At the mTASK level, Pb₂SnHf₃O₉ (space group Cmmm, no. 65) shows an energy at which optical absorption first reaches 10 per micrometre of 4.394 eV, a reflectance at 589 nm of 15.49 %, a n at 589 nm of 2.298, an imaginary part of the refractive index at 589 nm of 0.000, a n at 193 nm of 2.528 and an imaginary part of the refractive index at 193 nm of 1.147. According to HSE06+D3, SiNH₆F (space group R3m, no. 160) has an energy at which optical absorption first reaches 10 per micrometre of 8.081 eV, a reflectance at 589 nm of 3.818 %, a n at 589 nm of 1.486, an imaginary part of the refractive index at 589 nm of 0.000, a n at 193 nm of 1.659 and an imaginary part of the refractive index at 193 nm of 0.000. According to HSE06, KAlSiO₄ (space group I4̄, no. 82) (biaxial ε_∥ = -1%, (001) plane) has an energy at which optical absorption first reaches 10 per micrometre of 8.473 eV, a reflectance at 589 nm of 3.684 %, a n at 589 nm of 1.475, an imaginary part of the refractive index at 589 nm of 0.000, a n at 193 nm of 1.582 and an imaginary part of the refractive index at 193 nm of 0.000. As measured, unstrained KAlSiO4 (kalsilite, P63) has a refractive index of 1.54 (at 589 nm, anisotropic crystal). According to rev-vdW-DF2, trigonal selenium (space group P3₁21, no. 152) (+4.5% [112̄0]/[0001] shear strain) (remark: doubtful: it relaxed to a cell whose proportions differ from the given one's by over 8%) has an energy at which optical absorption first reaches 10 per micrometre of 1.070 eV, a reflectance at 589 nm of 56.63 %, a n at 589 nm of 5.881, an imaginary part of the refractive index at 589 nm of 2.627, a n at 193 nm of 1.366 and an imaginary part of the refractive index at 193 nm of 1.268. As measured, unstrained Se (trigonal, P3121) has a refractive index of 2.79 (single crystal, at 1060 nm, least principal value). At the TASK level, In2Ga2Al3Sb7 (space group R3m) shows an energy at which optical absorption first reaches 10 per micrometre of 2.184 eV, a reflectance at 589 nm of 34.02 %, a n at 589 nm of 3.756, an imaginary part of the refractive index at 589 nm of 0.386, a n at 193 nm of 1.154 and an imaginary part of the refractive index at 193 nm of 2.545. According to GW (G₀W₀@r2SCAN), In₂Ge₂O₅ (space group P3̄m1, no. 164) has an energy at which optical absorption first reaches 10 per micrometre of 2.017 eV, a reflectance at 589 nm of 29.26 %, a n at 589 nm of 3.196, an imaginary part of the refractive index at 589 nm of 0.683, a n at 193 nm of 1.495 and an imaginary part of the refractive index at 193 nm of 1.972. At the r2SCAN0 level, RbMgBiCl₆ (space group P312, no. 149) (under an applied pressure of 4.5 GPa) shows an energy at which optical absorption first reaches 10 per micrometre of 6.042 eV, a reflectance at 589 nm of 8.621 %, a n at 589 nm of 1.831, an imaginary part of the refractive index at 589 nm of 0.000, a n at 193 nm of 2.766 and an imaginary part of the refractive index at 193 nm of 0.799. According to evGW@r2SCAN, LiAgCrO₄ (space group I4̄, no. 82) has an energy at which optical absorption first reaches 10 per micrometre of 5.625 eV, a reflectance at 589 nm of 9.561 %, a n at 589 nm of 1.895, an imaginary part of the refractive index at 589 nm of 0.000, a n at 193 nm of 1.823 and an imaginary part of the refractive index at 193 nm of 1.320. At the DD-r2SCANH level, wolframite-type MgMoO4 (space group P2/c) shows an energy at which optical absorption first reaches 10 per micrometre of 4.856 eV, a reflectance at 589 nm of 14.36 %, a n at 589 nm of 2.220, an imaginary part of the refractive index at 589 nm of 0.000, a n at 193 nm of 2.492 and an imaginary part of the refractive index at 193 nm of 1.431. Experiment gives MgMoO4 (C2/m) a refractive index of 1.83 (powder, at 589 nm, middle principal value, grain immersion in white light). At the HSE06 level, Na₂TaVS₄ (space group P6̄2m, no. 189) shows an energy at which optical absorption first reaches 10 per micrometre of 1.868 eV, a reflectance at 589 nm of 38.29 %, a n at 589 nm of 3.944, a n at 193 nm of 2.294 and an imaginary part of the refractive index at 193 nm of 1.698. According to HSE06, MgCd3SeTe3 (space group P3m1) (-2.4% biaxial strain in the (0001) plane) has an energy at which optical absorption first reaches 10 per micrometre of 3.292 eV, a reflectance at 589 nm of 20.01 %, a n at 589 nm of 2.615, an imaginary part of the refractive index at 589 nm of 0.093, a n at 193 nm of 2.105 and an imaginary part of the refractive index at 193 nm of 2.194. At the PBEsol level, K₆OSe₂ (space group P3̄m1, no. 164) (+4.5% [11̄00]/[0001] shear strain) shows an energy at which optical absorption first reaches 10 per micrometre of 2.954 eV, a reflectance at 589 nm of 14.70 %, a n at 589 nm of 2.236, an imaginary part of the refractive index at 589 nm of 0.115, a n at 193 nm of 1.144 and an imaginary part of the refractive index at 193 nm of 1.288. According to TASK, GeSe2 (space group P41212) (+4.5% shear strain between [100] and [001]) has an energy at which optical absorption first reaches 10 per micrometre of 2.574 eV, a reflectance at 589 nm of 23.36 %, a n at 589 nm of 2.871, an imaginary part of the refractive index at 589 nm of 0.000, a n at 193 nm of 1.860 and an imaginary part of the refractive index at 193 nm of 1.543. As measured, unstrained GeSe2 (phase not stated) has a refractive index of 2.83 (at 589 nm, middle principal value). According to r2SCANh, CdHfF₆ (space group P4/mmm, no. 123) (ordered P4/mmm structure with 67% unlike-atom pairs) has an energy at which optical absorption first reaches 10 per micrometre of 8.029 eV, a reflectance at 589 nm of 2.588 %, a n at 589 nm of 1.383, an imaginary part of the refractive index at 589 nm of 0.000, a n at 193 nm of 1.498 and an imaginary part of the refractive index at 193 nm of 0.000. According to r²SCAN, Rb₂TlCl₅ (space group I4mm, no. 107) has an energy at which optical absorption first reaches 10 per micrometre of 3.159 eV, a reflectance at 589 nm of 8.921 %, a n at 589 nm of 1.852, an imaginary part of the refractive index at 589 nm of 0.000, a n at 193 nm of 1.739 and an imaginary part of the refractive index at 193 nm of 0.058. According to PBEsol, MgAg₂F₈ (space group I422, no. 97) has an energy at which optical absorption first reaches 10 per micrometre of 1.938 eV, a reflectance at 589 nm of 17.44 %, a n at 589 nm of 2.255, an imaginary part of the refractive index at 589 nm of 0.575, a n at 193 nm of 1.072 and an imaginary part of the refractive index at 193 nm of 0.046. According to MGGAC, GaB₃NPAs₂ (space group Cm, no. 8) has an energy at which optical absorption first reaches 10 per micrometre of 3.348 eV, a reflectance at 589 nm of 26.65 %, a n at 589 nm of 3.132, an imaginary part of the refractive index at 589 nm of 0.079, a n at 193 nm of 3.070 and an imaginary part of the refractive index at 193 nm of 2.705. At the r²SCAN level, NaCd₂InS₄ (space group Cm, no. 8) shows an energy at which optical absorption first reaches 10 per micrometre of 3.219 eV, a reflectance at 589 nm of 17.22 %, a n at 589 nm of 2.405, an imaginary part of the refractive index at 589 nm of 0.166, a n at 193 nm of 2.261 and an imaginary part of the refractive index at 193 nm of 1.333. According to HSE06, LiCa₂AgCl₆ (space group R3, no. 146) (under an applied pressure of 0.5 GPa) has an energy at which optical absorption first reaches 10 per micrometre of 6.855 eV, a reflectance at 589 nm of 7.041 %, a n at 589 nm of 1.722, an imaginary part of the refractive index at 589 nm of 0.000, a n at 193 nm of 2.130 and an imaginary part of the refractive index at 193 nm of 0.089. At the PBEsol level, BaZrF6 (space group Fm-3m) (-2.25% biaxial strain in the (110) plane) shows an energy at which optical absorption first reaches 10 per micrometre of 7.468 eV, a reflectance at 589 nm of 3.273 %, a n at 589 nm of 1.442, an imaginary part of the refractive index at 589 nm of 0.000, a n at 193 nm of 1.663 and an imaginary part of the refractive index at 193 nm of 0.000. At the DD-r2SCANH level, CaLa₂TiO₆ (space group R3̄, no. 148) (lattice fixed to that of CaLa₂ZrO₆) shows an energy at which optical absorption first reaches 10 per micrometre of 5.623 eV, a reflectance at 589 nm of 11.61 %, a n at 589 nm of 2.034, an imaginary part of the refractive index at 589 nm of 0.000, a n at 193 nm of 2.599 and an imaginary part of the refractive index at 193 nm of 0.713. According to TASK, β-tin(II) sulfide (under uniaxial strain of +1.6% in the [010] direction) has an energy at which optical absorption first reaches 10 per micrometre of 2.040 eV, a reflectance at 589 nm of 40.52 %, a n at 589 nm of 4.423, an imaginary part of the refractive index at 589 nm of 0.580, a n at 193 nm of 1.344 and an imaginary part of the refractive index at 193 nm of 2.048. In experiments on unstrained SnS (orthorhombic), the refractive index is 3.6 (single crystal, infrared, extrapolated to zero wavelength, excluding lattice and free-carrier parts, infrared reflection). At the PBEsol level, ordered Mg₀.₅Zn₀.₅SiO₃ (space group P3m1, no. 156) shows an energy at which optical absorption first reaches 10 per micrometre of 3.529 eV, a reflectance at 589 nm of 12.89 %, a n at 589 nm of 2.120, an imaginary part of the refractive index at 589 nm of 0.029, a n at 193 nm of 2.068 and an imaginary part of the refractive index at 193 nm of 0.446. At the HSE12s level, CuNbO₃ (space group P2₁/c, no. 14) (biaxial ε_∥ = +1%, (001) plane) shows an energy at which optical absorption first reaches 10 per micrometre of 2.472 eV, a reflectance at 589 nm of 25.96 %, a n at 589 nm of 3.078, an imaginary part of the refractive index at 589 nm of 0.002, a n at 193 nm of 2.686 and an imaginary part of the refractive index at 193 nm of 1.073.